With r2SCAN, we obtain for TiZr₂O₆ in Immm (at p = 4 GPa) a calculated energy gap of 2.21 eV.
With PBE, we obtain for TaMoCo6 in P4/mmm (+4.5% biaxial strain in the (001) plane) a lattice parameter a of 3.772 Å, a lattice constant c of 6.918 Å, a ρ_calc of 10.64 g/cm^3, an average nearest-neighbor distance ⟨dNN⟩ of 2.541 Å, a shortest bond length from Ta to its first coordination sphere of 2.595 Å and a first-shell Ta bond distance (max.) of 2.667 Å.
With r2SCAN, we obtain for a two-dimensional structure of VMoO₅ (-2% in-plane uniaxial strain perpendicular to the shortest lattice vector) a largest on-site spin moment of 0.629 μ_B, a strain energy per atom of -3.158 meV/atom and a uniaxial stress (tension positive) of -0.610 N/m.
With PBE+D3(BJ), we obtain for Cd2AsCl in R3m a lowest Γ-point phonon frequency excluding acoustic modes (imaginary reported as negative) of 26.77 cm-1.
With PET-MAD-S 1.6 (machine-learned potential), we obtain for LuInGa₂O₆ in R3 ((0001) plane strained biaxially by -0.8%) a strain energy per atom of 1.739 meV/atom and an average in-plane stress (σxx + σyy)/2 (tensile > 0) of -3.115 GPa.
Calculations on Hf₂Zr₂CN₂ in R3m with SevenNet-l3i5 (machine-learned potential) (remark: without LO-TO splitting) yield a top zone-centre optical mode of 587 cm-1.
Calculations on Ca2ZrHfO6 in P4/mmm with SevenNet-l3i5 (machine-learned potential) yield a mean atomic volume of 14.1 Å³/atom.
With MACE-MPA-0 (machine-learned potential), we obtain for WMoN2 in Imm2 (-1% uniaxial strain along [010]) a mean atomic volume of 9.9 Å³/atom.
With PET-OMAD-S (machine-learned potential), we obtain for IrPtSi₂ in Pmn2₁ (-0.5% strain applied along the [100] axis) a strain energy per atom of 0.144 meV/atom and a σ_uniaxial (tensile > 0) of -0.638 GPa.
With rev-vdW-DF2, we obtain for alpha-GeS ((100) plane strained biaxially by +3%) a hole eff. mass (directional harmonic avg.) of 0.550 m_0, a strain energy per atom of 10.27 meV/atom and an average in-plane stress (σxx + σyy)/2 (tensile > 0) of 2.536 GPa. When unstrained GeS (orthorhombic layered, Pnma) is measured, the hole mass is 2.44 m_e (along c, 77 K, ARPES).
Calculations on W₂Nb₂Si₃Ge in Pmm2 with PET-OMAD-S (machine-learned potential) (remark: without LO-TO splitting) yield a top zone-centre optical mode of 433 cm-1.
With rev-vdW-DF2, we obtain for GeBiSbTe₄ in R3m (+2.4% strain applied along the [11̄00] axis) a lattice constant c of 40.96 Å, a ρ_calc of 6.753 g/cm^3, an average nearest-neighbor distance ⟨dNN⟩ of 3.025 Å, a shortest bond length from Bi to its first coordination sphere of 3.092 Å, a first-shell Bi bond distance (max.) of 3.228 Å and an avg. transverse strain εT of -0.762 %.
Calculations on a sheet of SnGeS4 with WC yield a calculated lowest direct band-gap energy E_dir of 1.179 eV.
With PBE, we obtain for ScNbC₂ in R3̄m ((0001) plane strained biaxially by +1%) a near-Fermi-level density of states (DOS, window half-width ≈ 0.2 eV) of 0.159 states/eV per atom and a Fermi velocity averaged over the Fermi surface of 5.268 10⁵ m/s.
With LAK, we obtain for Pb₂NiWO₆ in Fm3̄m a net magnetic moment μ of 0.20 μ_B/atom.
Calculations on zinc-blende InP in F-43m (-1.5% uniaxial strain along [110]) with optB88-vdW yield a mean atomic volume of 26.5 Å³/atom. As measured, unstrained InP (F-43m) has a volume of 25.03 Å³/atom (diffraction).